Sr5(BO3)3F (Pnma): theory against experiment

Volume
- lab: 13.86 Å³/atom (diffraction)
- calculated, r²SCAN: 13.87 Å³/atom